Simulation summary

crystal  space group  system  method  result  experiment
ordered IrIn0.2Al0.8  P4/mmm, tetragonal  -  hybrid DFT (HSE06)  calculated bandgap 0.00 eV  -
LuScTe2  P-3m1, trigonal  -  PET-OMat-S (machine-learned potential)  formation energy -1.14 eV per atom  -
full-Heusler Co2SiV  -  -  PBEsol+DMFT  maximum long-time d-shell magnetic moment in the paramagnetic phase 0.532 μ_B; max. instantaneous d moment 1.834 μ_B; mass enhancement m*/m 1.848  -
tetragonal CsAuBr3 perovskite  I4/mmm  -  DFT-PBEsol  V/N 32.9 Å³ per atom  -
AgAlCd2S4  Aem2, orthorhombic  -  DFT (r2SCAN)  energy relative to the ordered I-42m structure 41.90 meV atom⁻¹  -
Ba2Cu2S5U  C2/m, monoclinic  -  DFT-PBEsol  lattice parameter a 13.46 Å; cell length b 3.984 Å; lattice parameter c 9.187 Å; crystal density 6.003 g/cm³; average nearest-neighbor distance 2.479 Å; conventional-cell β 116.0 degrees  a = 13.606, b = 4.082, c = 9.322 Å (153 K, on the paper's own axes)
MnCo2Ga3  P4/mmm  at 12 GPa  DFT-PBEsol  density of electronic states g(E) within roughly 0.2 eV on either side of the Fermi level 0.430 states/eV per atom; spin polarisation near the Fermi level -5.60 %; maximum site-projected spin moment 2.127 μ_B; magnetocrystalline anisotropy per atom (positive favours an easy axis over an easy plane) 0.076 meV atom⁻¹; Ku 1.085 MJ/m³; orbital moment of the most magnetic element 0.028 μ_B  -
Li (metallic lithium)  I4/mmm, tetragonal  -  DFT (r2SCAN)  B0 13 GPa  Li (Im-3m): bulk modulus = 11.9 GPa (298 K, from elastic constants measured by EBSD-coupled nanoindentation)
As2Ba3O8  R-3m, rhombohedral  -  WC  average electron effective mass 0.40 m₀  -
ordered Ba0.25Sr0.5Ca0.25S  Cmmm, orthorhombic  (001) plane strained biaxially by -1%  hybrid DFT (HSE06)  calculated direct gap Eg,dir 3.220 eV; harmonic mean of the directional hole effective masses 0.533 m₀; E_strained − E_unstrained 1.755 meV atom⁻¹; mean in-plane normal stress in the tension-positive convention -1.068 GPa  -
NbNi2  Immm, orthorhombic  shear strain of +3.6% between the [001] and [100] directions  r2SCAN+rVV10  density of electronic states g(E) within roughly 0.2 eV on either side of the Fermi level 0.698 states/eV per atom; average electron speed at the Fermi level 4.032 10⁵ m/s; E_strained − E_unstrained 2.602 meV atom⁻¹; shearing stress 1.739 GPa  -
Ir3Pt2Rh  P3m1, trigonal  -  DFT (r2SCAN)  crystal density 20.31 g/cm³; average nearest-neighbor distance 2.695 Å; lattice parameter a 2.733 Å; lattice parameter c 13.52 Å; average distance from the Ir site to its 12 nearest neighbors 2.721 Å  -